Simulation summary

According to r2SCAN, CuTi2 (space group No. 139) has an a-axis length of 2.923 Å and a cell length c of 10.71 Å. When it is measured, a = 2.944 Å (MoSi2 type).
According to PBEsol, a slab model of the (111) surface of Pd (approximately 9 Å thick, with Co on the outermost Pd sites) has a density of states within about 0.2 eV of the Fermi energy of 1.366 states/eV per atom, a spin polarisation of the electronic states near the Fermi level of -78.29 % and a maximum atom-resolved spin moment of 2.097 μ_B.
According to PBE, the N_i^{0} defect in L12 Au3Pd (space group No. 221) (cell size N_atoms = 32) has a displacement d_max of the most displaced host atom of 0.183 Å.
At the MACE-MPA-0 (machine-learned potential) level, Ta2O5 (space group No. 65) shows an atomic volume of 14 A^3/atom. Experimentally, Ta2O5 (Pmmm) has a volume of 12.73 Å³/atom (diffraction).
According to PBEsol, a (110) slab of chalcopyrite GaCuSe2 (5.9 Å thick layer) has an electron affinity χ of 4.8 eV. In the lab, GaCuSe2 (I-42d) shows an electron affinity of 4 eV.
According to r2SCAN+rVV10, the N_i^{0} defect in Zr2Zn (space group No. 139) (cell size N_atoms = 27) has a density of states within about 0.4 eV of the Fermi energy of 0.818 states/eV per atom.
According to PBE, PtRhO4 (space group No. 65) has an atomic volume of 11 A^3/atom.
According to LDA, BPS4 (space group No. 82) has an electron effective mass of 1.43 m_e.
At the r2SCAN level, a (110) slab of CoMnTaSc (space group No. 99) (4.3 Å thick layer) (remark: doubtful) shows a density of states within about 0.2 eV of the Fermi energy of 1.013 states/eV per atom.
At the HSE06 level, the Cd_Tl defect in TlCsClBr (space group No. 99) (sublattice concentration 1/8) shows a calculated widest gap in the density of states around EF of 1.374 eV, a calculated energy of the lowest unoccupied state relative to the highest occupied state of 1.075 eV, a total spin moment per cell of 1 μ_B and a maximum atom-resolved spin moment of 0.348 μ_B.
According to PBE, the S_P defect in AlP (space group No. 44) (biaxial ε∥ = +0.8% on (110), doping level 1/16) has a substitution energy E_sub of 0.4 eV.
According to PBE, CoGa2O4 (space group Fd-3m) has a maximum atom-resolved spin moment of 2.538 μ_B.
According to PBE, the (110) surface of rock-salt SrS (space group Fm-3m) (8.6 Å film) has an avg. NN distance rNN of 2.895 Å, a film thickness measured between the outermost atomic centers of 6.349 Å and a shortest interatomic contact of 2.878 Å.
At the LDA level, a 2D sheet of 1T-PtSSe (N = 4 layers) (remark: doubtful) shows a workfunction of 5.7 eV.
According to PBE, a (0001) slab of K3P (space group No. 194) (15.2 Å thick layer) has an avg. NN distance rNN of 3.345 Å, a film thickness measured between the outermost atomic centers of 13.65 Å and a shortest interatomic contact of 3.300 Å.
According to PBE0@PBE, a (10-10) slab of wurtzite GaAs (10.5 Å thick layer) has an electron affinity χ of 3.4 eV. When GaAs (F-43m) is measured, the electron affinity is 4.07 eV (300 K).
At the PBE level, a (10-10) slab of Al3Cu (space group No. 164) (7.3 Å thick layer) shows a density of states within about 0.2 eV of the Fermi energy of 0.313 states/eV per atom.
At the LDA level, a 2D sheet of Ga2TeSe (space group No. 160) (1L nanosheet) shows a calculated Eg (direct) of 1.126 eV. In experiments on GaTe0.5Se0.5 (alloy, monoclinic, C2/m), the band gap is 1.8 eV (nanostructure, photoluminescence).
At the PBEsol level, TiZrO4 (space group No. 119) shows a calculated electronic band gap of 2.3 eV. Experiment gives TiZrO4 (alloy, Pbcn) a band gap of 3.65 eV (diffuse reflectance at room temperature).
At the PBEsol level, TaAsP (space group C2/m) (remark: without LO-TO splitting) shows a highest Γ-point phonon frequency of 379 cm^-1.
At the PBEsol level, the (11-20) surface of layered LiMoO2 (space group R-3m) (4.1 Å film) shows an avg. NN distance rNN of 2.002 Å, a film thickness measured between the outermost atomic centers of 2.825 Å and a shortest interatomic contact of 1.977 Å.
At the LDA level, Sb4SeTe5 (space group No. 2) shows a calculated energy of the lowest unoccupied state relative to the highest occupied state of 0.023 eV.
At the PBEsol+D3(BJ) level, the Cl_Se defect in beta-GaSe (biaxial ε∥ = +2.4% on (0001), doping level 1/16) (remark: doubtful) shows a total spin moment per cell of 0.412 μ_B and a maximum atom-resolved spin moment of 0.031 μ_B.
According to PBEsol, a (11-20) slab of Cd2SnSe2Te (space group No. 164) (6.3 Å thick layer) has an avg. NN distance rNN of 2.822 Å, a film thickness measured between the outermost atomic centers of 4.300 Å and a shortest interatomic contact of 2.743 Å.